Simulation summary

Crystal & Space group & Method & Result & experiment \\
\hline
USrCa$_{2}$O$_{6}$ & No. 148 & PBEsol & lowest optical phonon at the zone centre (negative if imaginary) 122.8 cm⁻¹; mean electronic relative permittivity 3.988; long-wavelength refractive index (mean over directions) 1.997; birefringence (extraordinary less ordinary index) 0.078 & - \\
Ta2O5 & C2/m & DD-RSH-CAM & calculated smallest direct gap 6.412 eV & Ta2O5 (Amm2): band gap 4.0 eV (powder, diffuse reflectance) \\